Simulation summary

When ordered Si₀.₅Ge₀.₅O₂ (Cmmm) is calculated with DFT (PBE), the heat of formation is -2.07 eV atom⁻¹.
When RuFe intermetallic (R3̄m) is calculated with DFT (PBE) (remark: not the ground state), the heat of formation is 0.16 eV atom⁻¹.
When MgB₂HfO₆ (R3̄) is calculated with DFT (PBEsol), the mean atomic volume is 9.7 Å3/atom.
We ran DFT (PBE) on Mg₂PBr (P6̄m2) (+3% [11̄00]/[112̄0] shear strain) and found that its me* is 0.30 m_0.
When YScInN3 (Cm) (+3% shear strain between [001] and [010]) is calculated with r2SCAN meta-GGA, the me* is 0.39 m_0.
We ran PET-MAD-S 1.6 (machine-learned potential) on rocksalt CaS (Fm3̄m) (-0.75% (001) biaxial strain) and found that its strain energy per atom is 1.245 meV per atom and its mean in-plane normal stress in the tension-positive convention is -1.167 GPa.
When RbLiTa₂O₆ (rubidium lithium tantalum oxide) (Pmm2) is calculated with MACE-MPA-0 (machine-learned potential), the wavenumber of the lowest-lying optical phonon at the Brillouin zone centre (negative if imaginary) is 71.96 cm-1.
When Y₂Sc₃N₅ (yttrium scandium nitride) (C2/m) (+0.8% uniaxial strain parallel to [100]) is calculated with MACE-MPA-0 (machine-learned potential), the strain energy per atom is 0.953 meV per atom and the stress along the uniaxial loading direction (positive for tension) is 2.965 GPa.
We ran DFT (PBEsol) on CdZn₂S₃ (cadmium zinc sulfide) (Imm2) (+0.5% (100) biaxial strain) and found that its calculated Eg^dir is 1.403 eV.
When Sc₂InAl₂N₅ (scandium indium aluminum nitride) (C2/m) (-1% (010) biaxial strain) is calculated with DFT (PBEsol), the hole effective mass (harmonic mean over directions) is 0.579 m_0, the strain energy per atom is 3.394 meV per atom and the mean in-plane normal stress in the tension-positive convention is -5.020 GPa.
We ran PBE+D3(BJ) on In4Se3S (P3m1) and found that its hole effective mass (harmonic mean over directions) is 0.136 m_0.
We ran GW (G0W0@PBE) on Ca₂H₃AsO₆ (P6̄2m) and found that its calculated VBM–CBM gap is 3.02 eV.
When GdIr₃ intermetallic (R3̄m) is calculated with PET-OMat-S (machine-learned potential), the heat of formation is -0.55 eV atom⁻¹.
We ran DFT (PBEsol) on Fe₂PtNi₉ intermetallic (Cmmm) (+0.8% uniaxial strain parallel to [100]) and found that its mean atomic volume is 11.0 Å3/atom.
When Al₄B₄N₇As (Pm) is calculated with rVV10, the near-Fermi-level density of states (DOS, window half-width ≈ 0.4 eV) is 0.060 states/eV per atom.
We ran DFT (PBE) on a two-dimensional (2D) nanosheet of CdF₂ (cadmium fluoride) (uniaxial strain εxx = +3.2%, x ∥ shortest lattice vector) and found that its me* is 0.55 m_0.
We ran r2SCAN+rVV10 on NbMoS4 (Cm) and found that its D_calc is 4.702 g cm⁻³, its mean nearest-neighbour distance is 2.422 Å, its a is 12.25 Å, its unit-cell parameter b is 3.266 Å, its lattice parameter c is 5.668 Å and its cell angle beta (conventional cell) is 98.94 degrees.
We ran r2SCAN meta-GGA on ordered Hf₀.₇₅Zr₀.₂₅O₂ (P2/m) and found that its mean atomic volume is 12.5 Å3/atom.
When TiMo₂WTe₈ (titanium molybdenum tungsten telluride) (Pmm2) (+1.5% (010) biaxial strain) is calculated with r2SCAN+rVV10, the near-Fermi-level density of states (DOS, window half-width ≈ 0.4 eV) is 0.329 states/eV per atom.
When GeSi₅ (P3m1) (-1% uniaxial strain parallel to [0001]) is calculated with Tersoff (force field), the strain energy per atom is 1.073 meV per atom and the stress along the uniaxial loading direction (positive for tension) is -1.676 GPa.
We ran DFT (PBE) on Al₈BGe₅ (R3̄m) and found that its near-Fermi-level density of states (DOS, window half-width ≈ 0.4 eV) is 0.274 states/eV per atom.
We ran LDA+SOC on a two-dimensional (2D) nanosheet of ordered W₀.₅Mo₀.₅S₂ (biaxially strained in plane by +3%) and found that its ionization energy is 5.93 eV.
We ran r2SCAN meta-GGA on B2 CoSi and found that its near-Fermi-level density of states (DOS, window half-width ≈ 0.2 eV) is 0.317 states/eV per atom, its ⟨vF⟩ is 4.014 10⁵ m/s, its DOS spin polarization near EF is -40.86 % and its highest spin moment of any atom is 0.982 μB.
We ran DFT (PBE) on Zn₃S₂Se (P3m1) and found that its mean atomic volume is 21.3 Å3/atom.
We ran DFT (PBEsol) on La₄LuSc₃O₁₂ (lanthanum lutetium scandium oxide) (P1̄) and found that its me* is 1.35 m_0.
When La2TiO5 (Pnma) (+2% biaxial strain in the (010) plane, other dimensions held) is calculated with r2SCAN0, the calculated VBM–CBM gap is 6.18 eV.
When cubic PbCsBr₃ (Pm3̄m) is calculated with DFT (PBE), the mean atomic volume is 43.3 Å3/atom. Measurements on it find a volume of 40.45 Å³/atom (diffraction).
When AsB₃O₆ (C2) is calculated with HSE06@PBE, the calculated Eg^dir is 6.521 eV.
When TiSiC2 (Cm) (Pm order with 50% unlike pairs) is calculated with DFT (PBEsol), the energy difference ΔE with respect to the R3m ordered configuration is 0.000 meV per atom.
We ran DFT-LDA on PbZrCSe (R3m) and found that its heat of formation is 0.07 eV atom⁻¹.
When ferberite (WFeO₄) (-1.6% uniaxial strain parallel to [001]) is calculated with DFT (PBE), the net spin moment is 0.67 Bohr magnetons per atom.
We ran DFT-LDA on Hf₄CN₃ (I4/mmm) (P = 16 GPa) and found that its calculated VBM–CBM gap is 0.00 eV.